First-principles data

TiPO3F3 [No. 11], spin polarization neglected
functional: r2SCAN+rVV10
volume: 14.1 Å³/atom

TlCsI4 [No. 82]
functional: DFT-PBE
volume: 55.3 Å³/atom

FeMo2O7 [P63/m]
functional: r2SCAN+U
volume: 19.1 Å³/atom

BiYTe3 [No. 166]
functional: r2SCAN+rVV10
volume: 35.0 Å³/atom

BeRbSbF6 [No. 4]
functional: DFT (r2SCAN)
volume: 17.0 Å³/atom

AlPd2NaO6 [No. 8]
functional: r2SCAN+rVV10
volume: 12.7 Å³/atom

hollandite-type manganese dioxide
functional: r2SCAN+rVV10
volume: 11.0 Å³/atom
lab value: volume 11.43 Å³/atom (diffraction)

Mg2Li2NaF7 [No. 139]
functional: DFT (r2SCAN)
volume: 10.5 Å³/atom

Ag3NaTe [No. 147]
functional: r2SCAN+rVV10
volume: 24.0 Å³/atom

Rb2GeO3 [Cmc21]
functional: r2SCAN+U
volume: 20.1 Å³/atom
lab value: Rb2GeO3 (P21/c): volume 19.72 Å³/atom (diffraction)

Pb2AuPt2Y2 [No. 115]
functional: DFT (r2SCAN)
volume: 23.0 Å³/atom

TiCs2S3 [No. 12]
functional: r2SCAN+rVV10
volume: 34.4 Å³/atom

ZrK2SiO5 [No. 63]
functional: DFT (r2SCAN)
volume: 13.9 Å³/atom

MoAu2O4 [No. 141]
functional: DFT-PBE
volume: 92.1 Å³/atom

NH4PCl4 [C2/m]
functional: r2SCAN+D4
volume: 20.4 Å³/atom

bismuth orthoborate (BiBO3) [No. 160]
functional: r2SCAN+D4
volume: 12.1 Å³/atom
lab value: BiBO3 (P21/c): volume 13.07 Å³/atom (diffraction)

GaCuKF6 [No. 129]
functional: DFT (r2SCAN)
volume: 13.7 Å³/atom
lab value: GaCuKF6 (P21/c): volume 13.52 Å³/atom (diffraction)

La2AlRhS6 [P21/c]
functional: DFT-PBE
volume: 20.6 Å³/atom

AlAcO3 [No. 221]
functional: DFT (r2SCAN)
volume: 11.5 Å³/atom

As2Te2Se [No. 8]
functional: r2SCAN+D4
volume: 34.1 Å³/atom

Be23Ca3Si4 [No. 150]
functional: DFT (r2SCAN)
volume: 11.9 Å³/atom

CsMnF2 [P4/mmm]
functional: r2SCAN+U
volume: 20.5 Å³/atom

MnP-type vanadium arsenide [No. 62], spin polarization neglected
functional: DFT (r2SCAN)
volume: 15.2 Å³/atom

NiNpB4 [No. 123]
functional: DFT (r2SCAN)
volume: 10.0 Å³/atom